RuZrSi [Ima2] by r2SCAN -> formation enthalpy -1.00 eV/atom
TaSi₅CGe₅ [P3m1] by LDA (remark: doubtful: it includes the strain energy of another functional's geometry) -> formation enthalpy 0.42 eV/atom
Co₃Fe [I4/mmm] by r2SCAN+rVV10 -> formation enthalpy -0.02 eV/atom
VWTa2C4 [R-3m] by PBEsol -> formation enthalpy -0.41 eV/atom
IrGe [P6₃/mmc] by RPA@r2SCAN -> formation enthalpy -0.25 eV/atom [observed: IrGe (Pnma): formation enthalpy -66.21 kJ/mol (direct synthesis calorimetry)]
RbCoBiCl6 [P312], spins ferromagnetic by PBEsol -> formation enthalpy -1.09 eV/atom
Ca4SbBr5 [C2/m] by HSE06 -> formation enthalpy -2.00 eV/atom
ordered Hf₀.₅Zr₀.₅RuN₂ [P3m1] by RPA@r2SCAN (remark: doubtful: it includes the strain energy of another functional's geometry) -> formation enthalpy -0.44 eV/atom